At the DFT-PBEsol level, ordered In0.5Ga0.5Sb (space group P3m1) (remark: doubtful) shows an elastic constant C44 of 19.36 GPa, a νH of 0.296, an empirical Vickers hardness estimate of 3.233 GPa, a longitudinal wave speed cL in a polycrystal of 3.654 km s⁻¹, a polycrystalline transverse sound velocity of 1.967 km s⁻¹ and a ΘD (elastic) of 205.7 K.
According to PET-MAD-S 1.6+D3(BJ) (machine-learned potential), ordered LiBr0.5Cl0.5 (space group Imma) has a formation energy per atom of -2.0 eV/atom.
At the PBE+U level, Na2MgCoF6 (space group P4/mmm) shows a lattice constant a of 3.967 angstrom and a cell length c of 8.088 angstrom.
According to DFT-PBEsol, Ag6InSn (space group P4/mmm) (+2% uniaxial strain along [001]) has a V/N of 18 Å3/atom.
According to DFT-PBE, PbTiO3 (space group Amm2) (-3% biaxial strain in the (100) plane, other dimensions held) has an avg. NN distance rNN of 1.997 angstrom, a shortest bond length from Pb to its first coordination sphere of 2.482 angstrom and a largest Pb–ligand distance in the first coordination shell of 2.622 angstrom.
According to PBEsol+SOC, Pb (space group Fm-3m) has an elastic constant C44 of 18.16 GPa. In the lab, Pb (Fm-3m) shows a C44 of 14.4 GPa (fcc, single crystal, 298 K).
At the DFT-PBE level, KIr4O8 (space group I4/m) (-2% biaxial strain in the (001) plane) shows a direction-averaged in-plane stress σip (positive for tension) of -4.341 GPa.
At the DFT-PBE level, Li2PdH4 (space group I4/mmm) shows a V/N of 10 Å3/atom.
At the MACE-MPA-0 (machine-learned potential) level, Sc2BiRuO6 (space group R3) shows an elastic constant C44 of 55.78 GPa, a νH of 0.355, a longitudinal wave speed cL in a polycrystal of 5.642 km s⁻¹, a polycrystalline transverse sound velocity of 2.672 km s⁻¹ and a ΘD (elastic) of 383.5 K.
At the Stillinger-Weber (force field) level, ordered Cd0.5Zn0.5Se0.5Te0.5 (space group R3m) (-3.6% biaxial strain in the (10-10) plane) shows an E_strain of 24.72 meV per atom and a direction-averaged in-plane stress σip (positive for tension) of -4.109 GPa.
At the DFT-PBE level, ordered SrHf0.5Ti0.5O3 (space group Amm2) (remark: doubtful: it includes the strain energy of another functional's geometry) shows a formation energy per atom of -3.2 eV/atom.
According to DFT-PBE, Zn3Cd4SeTe6 (space group Cm) has a theoretical direct gap Eg,dir of 0.819 eV.
At the MACE-MPA-0 (machine-learned potential) level, ordered Ge0.375Si0.625 (space group Cmm2) (+0.8% uniaxial strain along [010]) (remark: without LO-TO splitting) shows a highest optical phonon frequency at Γ of 406 1/cm.
At the DFT-PBEsol level, Hg2TeS (space group P-4m2) (remark: doubtful) shows a V/N of 30 Å3/atom.
According to PET-OMat-S (machine-learned potential), TiCoSi (space group Pnma) has a formation energy per atom of -0.8 eV/atom.
According to DFT-r2SCAN, MgFeO2 (space group R-3m) has a N(EF) of 0.439 states/eV per atom, a ⟨vF⟩ of 2.548 10⁵ m/s, a spin polarisation in the vicinity of the Fermi level of -100 % and a maximum local spin moment of 3.492 μ_B.
According to PET-MAD-S 1.6 (machine-learned potential), HgZn3S2Te2 (space group P3m1) (-3% biaxial strain in the (0001) plane) has an E_strain of 15.69 meV per atom and a direction-averaged in-plane stress σip (positive for tension) of -3.366 GPa.
At the MACE-MPA-0 (machine-learned potential) level, ordered SnS0.5Se0.5 (space group R-3m) (on the lattice of Pb2SSe) shows a shear modulus (VRH average) of 19.78 GPa, a Hill-averaged Young's modulus of 49.91 GPa, an elastic constant C11 of 58.83 GPa, an elastic constant C12 of 19.40 GPa, an elastic constant C13 of 25.58 GPa and an elastic constant C33 of 55.45 GPa.
At the DFT-r2SCAN level, Bi5Sb3 (space group R3m) (-1.6% uniaxial strain along [11-20]) shows an average Poisson strain of 0.641 %.
According to rVV10, gallium(III) antimonide (space group I4mm) (at 1.5 GPa) (remark: without LO-TO splitting) has a highest optical phonon frequency at Γ of 175 1/cm. In the lab, GaSb (F-43m) shows a highest zone-centre phonon of 226 cm⁻¹ (by Raman scattering, on a bulk sample).
According to r²SCAN+D3(BJ), WSTe (space group P-6m2) has a calculated density of 8.898 g/cm^3, an avg. NN distance rNN of 2.570 angstrom, a lattice constant a of 3.334 angstrom, a cell length c of 13.32 angstrom and an average W-site bond length (6 nearest neighbors) of 2.570 angstrom.
At the PET-OMAD-S (machine-learned potential) level, Sn2Pb5Si (space group R3m) (remark: without LO-TO splitting) shows a highest optical phonon frequency at Γ of 287 1/cm.
At the DFT-PBEsol level, Pt8In2Te (space group P4/mmm) (-1.5% biaxial strain in the (001) plane) shows a strain perpendicular to the (001) plane of 2.141 %.
According to HSE06@PBE, smithsonite (zinc(II) carbonate) (space group R-3c) has a theoretical direct gap Eg,dir of 6.581 eV.